compound  symmetry  case  experiment  functional  remark  result
La₂Cu₂GeAl  P6̄m2  -  -  DFT (PBEsol)  -  bulk modulus 74 GPa
GaB₂As₂Sb  P3m1  -  -  DFT (r2SCAN)  -  lowest optical phonon at the zone centre (negative if imaginary) 70.44 cm⁻¹; mean lattice thermal conductivity at 300 K 51.16 W/(m K); lattice thermal conductivity across the c axis at 300 K 58.34 W/(m K); lattice thermal conductivity along the c axis at 300 K 36.80 W/(m K); mean lattice thermal conductivity at 300 K with a single isotope of each element 53.74 W/(m K)
SeF₆  Im3̄m  P = 8 GPa  -  DFT (LDA)  -  volume 12 Å³/atom
Ag₃PO₄  P3̄m1  uniaxially strained by +0.5% along [112̄0]  -  hybrid DFT (HSE06)  -  calculated band gap 1.7 eV
HgBe3S2Se2  Pmm2  -  -  GW (G₀W₀@r²SCAN)  -  calculated band gap 2.7 eV
Ru₄MoTi₃  Pmmm  -  -  hybrid DFT (HSE06)  -  volume 14 Å³/atom
Zn₃CaBa₂O₃S₃  R3  -  -  hybrid DFT (HSE06)  -  highest zone-centre vibration of the computed cell 537.6 cm⁻¹; energy of mixing from BaZnOS and CaZnOS in the P3m1 structure -2.089 meV/atom
MnSi₄  Im3̄m  at the lattice parameters of MnGe₄  -  DFT (LDA)  -  net moment 0.5 μB/atom
PdNiSb  F-43m  -  -  hybrid DFT (HSE06)  -  lowest optical phonon at the zone centre (negative if imaginary) 136.5 cm⁻¹
L12 Ir₃V  -  at the lattice parameters of TiIr₃  -  DFT (PBEsol)  -  electron-phonon coupling constant λ 0.312; electrons' mean free path at 300 K 9.218 nm
GaIn₂YN₄  P4̄2m  -  -  PET-OMat-S (machine-learned potential)  -  lowest optical phonon at the zone centre (negative if imaginary) 116.7 cm⁻¹
ZrMnF₆  Fm3̄m  at the lattice parameters of MnTiF₆  -  MGGAC  -  net moment 0.6 μB/atom
ZnMoO4  P2/c  -3% biaxial strain in the (100) plane  unstrained ZnMoO4 (P2/c): highest zone-centre phonon = 878 cm⁻¹ (powder, FT-Raman)  hybrid DFT (HSE06)  without LO-TO splitting  top optical phonon 924 cm-1
MgSr₂Te₃  P3̄m1  -  -  DFT (r2SCAN)  without LO-TO splitting  top optical phonon 219 cm-1
gamma AlTi  -  uniaxially strained by -3% along [001]  -  optB88-vdW  -  lowest optical phonon at the zone centre (negative if imaginary) 266.7 cm⁻¹
In₂Ni  Fm3̄m  +2% biaxial (001) strain at constant perpendicular cell length  -  WC  -  density of states within about 0.2 eV of the Fermi level 0.473 states/eV per atom; mean Fermi velocity 9.115 10⁵ m/s; energy relative to the unstrained cell 10.66 meV/atom; mean in-plane stress, positive in tension 4.044 GPa
ZrMn₂CdO₆  R3  -  -  hybrid DFT (HSE06)  without LO-TO splitting  top optical phonon 645 cm-1
Sr₂Li₂PSb  P6̄m2  -  -  DFT (PBEsol)  -  elastic constant C13 22.10 GPa; elastic constant C33 59.06 GPa; elastic constant C44 33.96 GPa; Poisson's ratio (Hill average) 0.189; longitudinal speed of sound in a polycrystal 4.643 km/s; transverse speed of sound in a polycrystal 2.877 km/s
ZnCdI4  P2221  on the lattice of ZnCdAt4  -  DFT (PBEsol)  -  lowest optical phonon at the zone centre (negative if imaginary) 17.47 cm⁻¹; mean electronic relative permittivity 4.242; long-wavelength refractive index (mean over directions) 2.059
InPd₃  Pm3̄m  -  -  TPSS  -  volume 16 Å³/atom
MnBaN₃  Cmcm  -  -  hybrid DFT (HSE06)  -  energy of formation -0.1 eV/atom
Ni2GeSb  P-6m2  -  -  TM  doubtful  density of states within about 0.2 eV of the Fermi level 0.487 states/eV per atom
Mg₂SrP₂O₈  R3̄  -  -  DFT (r2SCAN)  without LO-TO splitting  top optical phonon 1189 cm-1
Ge₂Sn₂TeSSe₂  Cm  -  -  DFT (PBEsol)  -  volume 25 Å³/atom
HfCaSi₂O₇  C2  -  -  SevenNet-0+D3(BJ) (machine-learned potential)  -  lowest optical phonon at the zone centre (negative if imaginary) 64.30 cm⁻¹
Sn₂S₂SeTe  P3m1  -  -  r²SCAN+rVV10  -  lowest optical phonon at the zone centre (negative if imaginary) 22.71 cm⁻¹
Ga₂NiFe₅  I4/mmm  -  -  DFT (r2SCAN)  -  density of states within about 0.4 eV of the Fermi level 0.539 states/eV per atom; spin polarisation near the Fermi level -47.53 %; highest zone-centre vibration of the computed cell 306.6 cm⁻¹; largest spin moment on one atom 2.698 μB
Rh₃Ca₂As  R3̄m  biaxial ε_∥ = +1%, (0001) plane  -  DFT (r2SCAN)  -  calculated band gap 0.0 eV
Sn₃Mg  Pm3̄m  -  -  PET-OMAD-S (machine-learned potential)  -  volume 25 Å³/atom
AlSc₂O  P6₃/mmc  -  -  DFT (r2SCAN)  -  energy of formation -1.8 eV/atom
Ga₅N₄P  Imm2  -  -  DFT (PBEsol)  -  volume 13 Å³/atom
SnAlY₆  P4/mmm  -  -  DFT (PBEsol)  -  energy of formation -0.3 eV/atom